First-principles data

| Compound | Symmetry | Functional | C33 [GPa] | C44 [GPa] | C66 [GPa] | lab value |
|---|---|---|---|---|---|---|
| C15 Al2Ca | - | PBE+D3 | 123 | 45.6 | 45.6 | - |
| δ-TiN | - | vdW-DF3-opt2 | 630 | 168 | 168 | C44 163 GPa (cubic) |
| rock-salt BaO | Fm-3m | MS2 | 128 | 35.2 | 35.2 | C44 34 GPa (single crystal, single-crystal ultrasonics) |
| delafossite CrCuO2 | - | SCAN | 508 | 34.5 | 82.7 | C33 470 GPa (experimental value quoted from Aktas et al.) |
| xenotime TbPO4 | - | DFT (LDA) | 394 | 74.9 | 16.7 | - |
| Al2Ca3Si3O12 garnet | - | rVV10 | 299 | 95.5 | 95.5 | C44 104.6 GPa (grossular, garnet, single crystal, 298 K, 99 mol% grossular) |
| trippkeite CuAs2O4 | - | B3LYP | 152 | 11.7 | 8.9 | - |
| fcc Ca | Fm-3m | DFT-HSE06 | 22.6 | 17.3 | 17.3 | C44 16.3 GPa (inelastic neutron scattering) |
| SnZr2C MAX phase | - | LAK | 244 | 93.9 | 81.4 | - |
| Al2MgO4 spinel | - | LAK | 290 | 159 | 159 | C44 154.8 GPa (cubic, single crystal, 298 K) |
| TiP-type MoC | - | vdW-DF-cx | 494 | 182 | 180 | - |
| fluorite-type Ga2Au | - | r2SCAN+rVV10 | 114 | 24.6 | 24.6 | - |